[PBEsol] NbRu2Ir in P4/mmm: elastic Debye temperature = 469.5 K
[PBE] ordered Ta0.5Nb0.5C in #123: elastic Debye temperature = 630.3 K
[PBEsol] NiW3 in #221: elastic Debye temperature = 314.1 K
[r2SCAN] hcp titanium: elastic Debye temperature = 436.4 K [expt.: Debye temperature = 420 K (compiled low-temperature limit)]
[PBEsol] Sn2CuAg in #164: elastic Debye temperature = 232.0 K
[r2SCAN] HfWC in P3m1: elastic Debye temperature = 404.1 K
[PBE] WC-type vanadium(III) nitride in #187: elastic Debye temperature = 1028 K [expt.: VN (NaCl type, Fm-3m): Debye temperature = 527 K (298 K, diffraction, X-ray Debye-Waller factors)]
[GFN1-xTB (tight binding)] Ti3InN4 in Pm-3m: elastic Debye temperature = 683.4 K
[PBEsol] AgTaO3 in R-3c: elastic Debye temperature = 404.7 K
[PBE] CuIr in #123: elastic Debye temperature = 301.4 K
[PET-OMAD-S (machine-learned potential)] Mg2SrSb2 in #12: elastic Debye temperature = 260.2 K
[LDA] ordered Mg0.5Zn0.5Se in #156: elastic Debye temperature = 251.3 K
[PBEsol] CuAu-ordered Ga2PAs in P-4m2: elastic Debye temperature = 377.1 K
[PBEsol] IrRhPt2 in P3m1: elastic Debye temperature = 323.8 K
[PBEsol] ordered Si0.5Ge0.5 in #164, [0001] axis strained uniaxially by +3.6%: elastic Debye temperature = 430.8 K
[PBEsol] AlCuCoTi in #99: elastic Debye temperature = 474.8 K